At the DFT (PBEsol) level, Sc6Hg2N (scandium mercury nitride) (space group Fm-3m) shows a theoretical band gap of 0.00 eV.
According to DFT (r2SCAN), Ir4Be3Si (iridium beryllium silicide) (space group I4/mmm) has a theoretical band gap of 0.00 eV.
At the GW (G0W0 from r²SCAN) level, Al2Si8C9O (space group P21) (start: r²SCAN) shows a theoretical band gap of 3.64 eV.
At the hybrid DFT (HSE06) level, tetragonal WO3 (space group P4/nmm) shows a theoretical band gap of 1.74 eV. Experiment gives WO3 (P21/c) a band gap of 2.8 eV (approximate).
According to DD-RSH-CAM with spin-orbit coupling, tetragonal Ba2YTaO6 has a theoretical band gap of 6.26 eV. Measurements on Ba2YTaO6 (Fm-3m) find a band gap of 4.6 eV (powder, diffuse reflectance).
According to DFT (r2SCAN), SrLa5Al5MoO18 (space group P4mm) has a theoretical band gap of 0.00 eV.
At the hybrid DFT (HSE06) level, rutile SnO2 (space group P42/mnm) shows a theoretical band gap of 2.84 eV. In experiments on it, the band gap is 3.5 eV (n-type electrode).
At the an optimally tuned hybrid with spin-orbit coupling level, Ca2PbTiO6 (calcium lead titanium oxide) (space group P21/c) shows a theoretical band gap of 3.60 eV.
According to DD-r²SCANH, MgS2 (magnesium sulfide) (space group Pa-3) has a theoretical band gap of 4.13 eV.
At the DFT (r2SCAN) level, Hf2Si (hafnium silicide) (space group I4/mcm) shows a theoretical band gap of 0.00 eV.
At the hybrid DFT (HSE06) level, SrLa4AcGa5HfO18 (space group P3) shows a theoretical band gap of 5.54 eV.
At the DFT (r2SCAN) level, NdPtSi (neodymium platinum silicide) (space group I41md) (remark: 4f levels left out) shows a theoretical band gap of 0.00 eV.
According to DFT (r2SCAN), ZrNi2Be3 intermetallic (space group Cmmm) has a theoretical band gap of 0.00 eV.
At the DFT (PBEsol) level, Lu4Nb5Mo3Ga6C6 (space group Cm) shows a theoretical band gap of 0.00 eV.
According to G0W0 with spin-orbit coupling, BaNb4O11 (barium niobium oxide) (space group P6322) has a theoretical band gap of 4.13 eV.
According to hybrid DFT (HSE06), Tl7Ca2Cd12Te9F17 (space group P-4m2) has a theoretical band gap of 1.90 eV.
According to DFT (r2SCAN), Sc6In2B (scandium indium boride) (space group Fm-3m) has a theoretical band gap of 0.00 eV.
At the hybrid DFT (HSE06) level, orthorhombic CaHfO3 (space group Pnma) shows a theoretical band gap of 6.15 eV.
According to DFT (r2SCAN), Ca2HfGeO6 (space group P21/c) has a theoretical band gap of 5.13 eV.
According to hybrid DFT (HSE06), Mg7Zn8In5N5S15 (space group Pmc21) has a theoretical band gap of 1.41 eV.
At the hybrid DFT (HSE06) level, ordered CdSn0.5Ge0.5N2 (space group I-4) shows a theoretical band gap of 1.24 eV.
At the hybrid DFT (HSE06) level, Sr2La10Ga10HfSiO36 (space group P3) shows a theoretical band gap of 5.43 eV.
According to hybrid DFT (HSE06), CaCdHf2O6 (calcium cadmium hafnium oxide) (space group R-3) has a theoretical band gap of 5.26 eV.
At the hybrid DFT (HSE06) level, spinel ZnCo2O4 shows a theoretical band gap of 4.01 eV. In the lab, ZnCo2O4 (Fd-3m) shows a band gap of 1.3 eV (film, x-ray photoemission and absorption with optical spectroscopy).
At the hybrid DFT (HSE06) level, KLaO2 (potassium lanthanum oxide) (space group P63/mmc) shows a theoretical band gap of 5.24 eV.
At the DFT (r2SCAN) level, Zr2Ta3Si (zirconium tantalum silicide) (space group P63/mmc) shows a theoretical band gap of 0.00 eV.
At the DFT (r2SCAN) level, Zr2W3Re (space group R-3m) shows a theoretical band gap of 0.00 eV.
At the hybrid DFT (HSE06) level, CuAl2SiBS7 (space group P31) shows a theoretical band gap of 2.65 eV.
At the hybrid DFT (HSE06) level, ZnIn2SnP4 (zinc indium tin phosphide) (space group I-42m) shows a theoretical band gap of 1.46 eV.